DFT results

## Ca3NBr3 (P21/m)
the study of doping limits (r²SCAN, against HSE06's band edges) results
n-type doping limit below the conduction-band bottom: -0.08 eV
p-type doping limit above the valence-band top: 1.83 eV

## Zr3AlC2 MAX phase (P63/mmc), face: (0 0 1)
a learned potential, on slabs that it relaxed and DFT didn't results
mean surface energy of the equilibrium shape, from slabs that a learned potential relaxed and DFT didn't: 2.32 J/m²
share of the equilibrium shape on its main form of face, from slabs that a learned potential relaxed and DFT didn't: 45 %
flatness of the equilibrium shape, from slabs that a learned potential relaxed and DFT didn't: 1
elongation of the equilibrium shape, from slabs that a learned potential relaxed and DFT didn't: 1.01
sphericity of the equilibrium shape, from slabs that a learned potential relaxed and DFT didn't: 0.93
share of the equilibrium shape on {001}, from slabs that a learned potential relaxed and DFT didn't: 20.4 %

## Pt5SiSb (P4/mmm)
DFT (r2SCAN) results
bulk modulus: 211 GPa

## chalcopyrite-type LiPN2
r²SCAN+rVV10 results
volume: 9.2 Å³/atom
lab value: volume 9.31 Å³/atom (diffraction)

## Sm2Pd5Cu5 (Pmmm), (100) face
DFT (r2SCAN) results
surface energy: 1.52 J/m2

## YZr2N3 (I4/mmm), (112) face
r²SCAN+rVV10 results
surface energy: 2.03 J/m2

## Fe6Co (R-3m), (02-21) face
DFT (r2SCAN) results
surface energy: 2.72 J/m2

## In5SnSb3Te (C2221)
r²SCAN+rVV10 results
density: 5.60 g/cm³
energy above competing phases: 10 meV/atom
cohesive energy: 2.96 eV/atom